Simulation summary

LiFe<sub>47</sub>Ge<sub>16</sub> in No. 139 | r²SCAN | formation energy from the elements -0.07 eV atom⁻¹
Ag<sub>2</sub>NiCrF<sub>7</sub> weberite | r²SCAN+U (remark: the magnetic order is undecided) | maximum local magnetic moment 2.41 μB | saturation magnetisation μ_0M_s 0.00 T | energetic preference for ferromagnetism over the lowest-lying alternative ordering -3 meV per magnetic atom
Co<sub>3</sub>InSnS<sub>2</sub> in No. 166 | HSE | theoretical smallest direct gap 0.83 eV
CuInSiS<sub>4</sub> in No. 82 | r²SCAN | modulus of rigidity 24 GPa | elastic modulus (E) 61 GPa
Y<sub>5</sub>HfN<sub>6</sub> in No. 12 | r²SCAN | theoretical E<sub>g</sub> 0.00 eV
Cu3Al2 in R-3m | r²SCAN | magnetic moment 0.00 μ_B/atom
Hf<sub>2</sub>ZnN in No. 194, (0001) surface | RPBE (remark: on the Hf side of (0001), with the saddle 1.31 eV below the gas) | activation barrier E<sub>a</sub> for dissociating gaseous N<sub>2</sub> on the surface, calculated with the RPBE functional 0.00 eV
Sc<sub>3</sub>Au<sub>2</sub>In<sub>3</sub> in No. 189, (11-21) surface | r²SCAN | ΔE<sub>ads</sub> of undissociated CH<sub>4</sub> at the r²SCAN level -0.21 eV
BiTi<sub>8</sub>O<sub>7</sub> in No. 65 | r²SCAN | theoretical E<sub>g</sub> 0.00 eV
N<sub>2</sub>SeS<sub>2</sub>O<sub>2</sub> in No. 15, Ge<sub>N</sub> | the study of a defect (r²SCAN+rVV10, against HSE06's band edges) | mid-gap defect formation energy in the most favourable chemical-potential limit 3.87 eV
Ta<sub>3</sub>B<sub>2</sub> in No. 127, (210) surface | GGA-PBEsol | WF 4.53 eV
cubic pyrochlore Ca<sub>2</sub>Nb<sub>2</sub>O<sub>7</sub> | r²SCAN | formation energy from the elements -3.16 eV atom⁻¹ [experiment: Ca2Nb2O7 (P21): formation enthalpy = -3346 kJ/mol (298.15 K)]
Hf3Ni5 in Cmcm, (110) surface, no spin | r²SCAN | surface energy 2.12 J m⁻²
Pr<sub>2</sub>GaSe in No. 63 | r²SCAN (remark: 4f moments left out) | magnetic moment 0.00 μ_B/atom
CaAg<sub>2</sub>Bi<sub>2</sub> in No. 129 | r²SCAN+rVV10 | V/N 27.0 Å^3/atom
CaCd<sub>2</sub>P<sub>2</sub> in No. 164 | DD-RSH-CAM with spin-orbit coupling | theoretical DD-RSH-CAM E<sub>g</sub>(min. direct) − E<sub>g</sub>(fundamental) 0.00 eV
Ta<sub>5</sub>Nb<sub>5</sub>Mo<sub>2</sub> in No. 12, (30-1) surface | r²SCAN | surface energy 2.49 J m⁻²
Ga<sub>2</sub>AlAsSe<sub>3</sub> in No. 1 | r²SCAN | magnetic moment 0.00 μ_B/atom
Mg<sub>3</sub>Nb<sub>2</sub>O<sub>8</sub> in No. 15 | r²SCAN | V/N 11.0 Å^3/atom
AuSiP in R3m | HSE | theoretical smallest direct gap 1.58 eV | theoretical electronic band gap E<sub>g</sub> with SOC included 1.27 eV
BiInTeO<sub>6</sub> in No. 163 | HSE | theoretical smallest direct gap 3.68 eV
LiC<sub>12</sub> in No. 191 | r²SCAN+D4 | modulus of rigidity 116 GPa | elastic modulus (E) 280 GPa
Ca<sub>2</sub>TiO<sub>4</sub> in No. 139 | r²SCAN | density 3.68 g/cm³ | E<sub>hull</sub> (compound itself excluded from the hull) 43 meV/atom | crystal binding energy relative to isolated atoms 6.23 eV atom⁻¹
Ni<sub>7</sub>Sn in No. 187 | r²SCAN | V/N 11.6 Å^3/atom
YRu<sub>2</sub>Si<sub>2</sub> in No. 139, (001) surface | r²SCAN | surface energy 1.63 J m⁻²
La<sub>17</sub>FeSn<sub>6</sub>O<sub>36</sub> in No. 1 | r²SCAN | bulk modulus K 85 GPa
Bi8In3Nb4PO28 in P2/m | HSE | magnetic moment 0.05 μ_B/atom
BiF3 in P-3c1 | r²SCAN0 | formation energy from the elements -2.59 eV atom⁻¹ [experiment: BiF3 (phase not stated): formation enthalpy = -910.8 kJ/mol (298 K)]
ZrZn in No. 221 | DFT-LDA | density 7.51 g/cm³ | E<sub>hull</sub> (compound itself excluded from the hull) -20 meV/atom | DOS at E<sub>F</sub> 0.21 per eV per atom
ScCo<sub>3</sub>C in No. 221 | r²SCAN+rVV10 | V/N 11.2 Å^3/atom
Sc4Pd2In5 in Pbam | r²SCAN | density 6.89 g/cm³ | E<sub>hull</sub> (compound itself excluded from the hull) 54 meV/atom | crystal binding energy relative to isolated atoms 3.94 eV atom⁻¹ | DOS at E<sub>F</sub> 0.56 per eV per atom
TmLuOs in No. 62 | r²SCAN | modulus of rigidity 34 GPa | elastic modulus (E) 91 GPa